DFT results

alpha-Dy2S3
functional: r2SCAN0
remark: 4f levels left out
computed VBM–CBM gap: 2.4 eV
experiment: band gap 1.77 eV (orthorhombic)

CdCl2 (space group #166)
functional: DFT (PBE)
remark: the highest of several in any direction
longitudinal optical phonon frequency at the Γ point: 221 1/cm

rocksalt PdH
functional: rev-vdW-DF2
a-axis length: 4.109 Å
experiment: a = 4.09 Å (powder, 77 K)

GaGd4SbS9 (space group #41), on the r2SCAN structure
functional: HSE06 hybrid DFT
computed VBM–CBM gap: 3.1 eV
experiment: band gap 2.41 eV (orthorhombic)